Simulation summary

## L12 NbIr3, under uniaxial strain of +3% in the [110] direction
DFT (PBEsol) results
lowest optical phonon at the zone centre (negative if imaginary): 115.0 cm⁻¹

## TiW3 [Immm]
DFT (PBEsol) results
resistivity at 300 K: 9.8 μΩ cm

## Cd5SSe3Te [R3m], under uniaxial strain of -1.2% in the [11-20] direction
PET-MAD-S 1.6 (machine-learned potential) results
volume: 29.2 Å³/atom

## infinite-layer SrCuO2, +1.6% equibiaxial strain in (001)
DFT-LDA results
density of states within about 0.2 eV of the Fermi level: 0.180 states/eV per atom
mean Fermi velocity: 6.704 10⁵ m/s
energy relative to the unstrained cell: 7.785 meV/atom
mean in-plane stress, positive in tension: 6.095 GPa

## Ti2NiPd2 [Cm]
DFT (PBEsol) results
formation energy: -0.51 eV/atom

## rhombohedral double perovskite Ba2BiTaO6
PBEsol0 results
theoretical band gap: 4.27 eV
lab value: Ba2BiTaO6 (R-3): band gap = 3.2 eV (film, 40 nm, optical absorption)

## Mn2AlGe [I4mm], under uniaxial strain of +1% in the [110] direction
optPBE-vdW results
remark: doubtful: the average over energy may be far from the value at the Fermi level itself, and can even change the other way
density of states within about 0.2 eV of the Fermi level: 0.703 states/eV per atom

## Y2H2TeSe3 [Pm]
GLLB-SC results
electron effective mass: 0.88 m_e

## SrMg2In2 [I4/mmm]
AM05 results
volume: 27.9 Å³/atom

## LaYGaAl [Amm2]
hybrid DFT (HSE06) results
formation energy: -0.61 eV/atom

## Bi3SbO2Te4 [Cm]
DFT (PBEsol) results
hole mass (harmonic mean over directions): 0.336 m_e
shear modulus (Hill average): 14.28 GPa
Young's modulus (Hill average): 37.75 GPa
Poisson's ratio (Hill average): 0.321
longitudinal speed of sound in a polycrystal: 2.662 km/s

## SnO2 (tin(IV) oxide) [Cc]
MS-PBEl results
formation energy: -1.23 eV/atom
lab value: SnO2 (P42/mnm): formation enthalpy = -579 kJ/mol (298 K)

## La6SnSiC2 [Fm-3m]
HISS results
density of states within about 0.4 eV of the Fermi level: 0.390 states/eV per atom
shear modulus (Hill average): 49.16 GPa
Young's modulus (Hill average): 119.5 GPa
elastic constant C11: 154.2 GPa
elastic constant C12: 28.14 GPa
elastic constant C44: 41.60 GPa

## Au3In [Pm-3m]
DFT (r2SCAN) results
lowest optical phonon at the zone centre (negative if imaginary): 43.81 cm⁻¹

## AgAlSiSe4 [I-4], under uniaxial strain of +1% in the [001] direction
PBEsol+SOC results
theoretical band gap: 1.70 eV

## Al5P4Sb [I-4], -4.5% biaxial strain in the (001) plane
B1WC results
theoretical smallest direct gap: 1.946 eV